full-Heusler Mn2VGa by BEEF-vdW -> E_f -0.2 eV atom⁻¹
HoPt3 in Pm-3m, no. 221 by r2SCAN+D4 -> E_f -1.1 eV atom⁻¹
orthorhombic perovskite strontium zirconate in Pnma, no. 62 by revPBE -> E_f -3.1 eV atom⁻¹ [expt.: formation enthalpy = -1767.3 kJ/mol (298 K)]
α-PdSn2 by AM05 -> E_f -0.4 eV atom⁻¹ [expt.: formation enthalpy = -150 kJ/mol (at 300 K, by direct drop calorimetry)]
PtHg2 in P4/mmm, no. 123 by RPBE -> E_f 0.1 eV atom⁻¹ [expt.: formation enthalpy = -5.5 kcal/mol, or -0.0795 eV/atom]
sillenite-type bismuth silicon oxide by BLYP -> E_f -1.4 eV atom⁻¹
beta-gallium(II) sulfide, using the r2SCAN-rVV10 relaxed structure by RPA -> E_f -0.8 eV atom⁻¹ [expt.: formation enthalpy = -209.2 kJ/mol (298.15 K)]
anatase (titanium dioxide) by vdW-DF2 -> E_f -3.4 eV atom⁻¹ [expt.: formation enthalpy = -941.4 kJ/mol (anatase, 298 K)]
α-zinc molybdate by r2SCANh -> E_f -2.0 eV atom⁻¹ [expt.: formation enthalpy = -1139.7 kJ/mol, or -1.9687 eV/atom]
Ba4Cu3Ge20 in Pm-3n, no. 223 by r2SCAN0 -> E_f -0.3 eV atom⁻¹
scheelite-type europium(II) tungstate by B3LYP -> E_f -2.9 eV atom⁻¹
cubic rubidium calcium fluoride by HSE06 -> E_f -3.6 eV atom⁻¹
zinc-blende beryllium selenide by r2SCAN+D4 -> E_f -1.0 eV atom⁻¹
cesium antimony bromide in P-3m1, no. 164 by PBE+D3 -> E_f -1.2 eV atom⁻¹
KBiSe2 in R-3m by r2SCAN+D4 -> E_f -0.9 eV atom⁻¹
calcium tetraborate in P21/c, no. 14 by r2SCAN+D4 -> E_f -2.8 eV atom⁻¹ [expt.: formation enthalpy = -3360.3 kJ/mol, or -2.9023 eV/atom (single crystal, 298 K)]
beryllium hexaaluminate in P21/c, no. 14 by LAK -> E_f -3.2 eV atom⁻¹ [expt.: BeAl6O10 (phase not stated): formation enthalpy = -5624 kJ/mol (298 K)]
A15 Mo3Si in Pm-3n by HSEsol -> E_f -0.4 eV atom⁻¹ [expt.: formation enthalpy = -125.2 kJ/mol (single crystal, 298 K)]
rutile-type iridium oxide by PBE+D3 -> E_f -0.8 eV atom⁻¹ [expt.: formation enthalpy = -242.7 kJ/mol (298.15 K)]
Pb5S2I6 in C2/m, no. 12 by vdW-DF3-opt2 -> E_f -0.6 eV atom⁻¹
alpha-niobium dioxide in I41/a, no. 88 by PBEsol -> E_f -2.6 eV atom⁻¹ [expt.: formation enthalpy = -812 kJ/mol (298 K)]
potassium ytterbium tungstate in C2/c, no. 15 by HSE06+D3 -> E_f -2.5 eV atom⁻¹
samarium aluminate in Pnma, no. 62 by LDA -> E_f -3.7 eV atom⁻¹ [expt.: formation enthalpy = -1790 kJ/mol (perovskite, 298 K)]
Nd2Ti2O7 in P21 by HSE06+D3 -> E_f -3.5 eV atom⁻¹
CsTi3Bi5 in P6/mmm by r2SCAN+rVV10 -> E_f -0.4 eV atom⁻¹
Fe2P-type Pt2Ge in P-62m, no. 189 by PBE -> E_f -0.3 eV atom⁻¹
Sr2SnSe5 in P21212 by AM05 -> E_f -1.2 eV atom⁻¹
Heusler Pd2HfAl in Fm-3m by BEEF-vdW, with its ensemble's spread -> E_f -0.8 eV atom⁻¹
Nd4InSbS9 in P43212, no. 96 by PBEsol -> E_f -1.6 eV atom⁻¹
tetraberyllium boride in P4/nmm, no. 129 by SCAN -> E_f 0.0 eV atom⁻¹ [expt.: formation enthalpy = -18.8 kcal/mol (298 K)]
D019 Mg3Cd by revTPSS -> E_f -0.1 eV atom⁻¹ [expt.: formation enthalpy = -22.6 kJ/mol for Mg3Cd (298 K)]
BaY2ZnO5 in Pnma, no. 62 by HSE06 -> E_f -3.0 eV atom⁻¹